Simulation summary

LuNi (space group Pnma, no. 62) by r²SCAN => density 10.47 g/cm³, energy above competing phases -48 meV/atom, cohesive energy 4.91 eV/atom, states at Fermi level 0.58 per eV per atom
monoclinic CoSb2, (001) face, no spin by r²SCAN => work function 4.61 eV
Na2Zn11S12 (space group P-4m2, no. 115) by r²SCAN => volume 19.5 Å³/atom
Cs2Cu6S5 (space group I4/mmm, no. 139), (103) face by r²SCAN => surface energy 0.35 J/m2
wolframite InTaO4, neutral O-site vacancy by r²SCAN => change of the net moment by a vacancy 0.00 μB
AuScS2 (space group R-3m, no. 166) by r²SCAN => volume 22.7 Å³/atom
LuIr2B2 (space group I4/mmm, no. 139), (103) face by GGA-PBEsol => surface energy 2.12 J/m2
LiInO2 (space group Pnma) by r²SCAN => electronic permittivity by r2SCAN 3.83
Zr8C5O4 (space group Immm, no. 71) by r²SCAN => density 6.33 g/cm³, energy above competing phases 33 meV/atom, cohesive energy 7.52 eV/atom, states at Fermi level 0.15 per eV per atom
BaAgCuSiSe4 (space group I-4, no. 82) by r²SCAN => shear modulus 15 GPa, Young's modulus 41 GPa
La2Mn3O9 (space group C2/m, no. 12) by HSE => calculated band gap 1.80 eV
ZnBeSc(PO4)F4 (space group I-4m2, no. 119) by r²SCAN => volume 10.2 Å³/atom
MnTi3O6 (space group I41/amd, no. 141) by r²SCAN => density 4.23 g/cm³, energy above competing phases 49 meV/atom, cohesive energy 6.39 eV/atom, states at Fermi level 0.10 per eV per atom
CsHfReN4 (space group Pna21, no. 33) by r2SCAN+rVV10 => density 6.21 g/cm³, energy above competing phases 75 meV/atom, cohesive energy 5.77 eV/atom
As2Te3 (space group C2, no. 5) by r2SCAN+rVV10 => bulk modulus 17 GPa [observed: As2Te3 (C2/m): bulk modulus = 24 GPa (powder, high-pressure X-ray diffraction)]
Ti2VBC2 (space group Cmcm), (010) surface, slab: large by RPBE => adsorption energy of H by RPBE -0.56 eV